DFT results

At the HSE06 level, TlDyTe4 (P4/nbm) (remark: 4f levels left out) shows a calculated minimum direct energy gap of 1.60 eV.
At the HSE06 level, CsZn4P3 (P4/mmm, #123) shows a calculated minimum direct energy gap of 0.89 eV.
At the r2SCAN+rVV10 level, ThCl2F2 (P2/c, #13) shows a calculated minimum direct energy gap of 3.96 eV.
According to HSE06, LuRuO4 (P2_1/c, #14) has a calculated minimum direct energy gap of 1.58 eV.
According to HSE06, Rb2PbTa2O7 (I4/mmm, #139) has a calculated minimum direct energy gap of 4.34 eV.
At the HSE06 level, KCd(CO3)F (P-6c2, #188) shows a calculated minimum direct energy gap of 4.95 eV, a ρ of 3.68 g/cm3 and a formation energy ΔE_cp relative to the most competing phases of -27 meV per atom. In experiments on KCd(CO3)F (P-6m2), the optical gap is 5.46 eV (powder, UV-vis diffuse reflectance).
At the HSE06 level, LiBe2(BO3)F2 (R32, #155) shows a calculated minimum direct energy gap of 8.17 eV.
According to HSE06, BaCd(SO4)2 (P-3c1, #165) has a calculated minimum direct energy gap of 6.37 eV, a ρ of 4.07 g/cm3 and a formation energy ΔE_cp relative to the most competing phases of 13 meV per atom.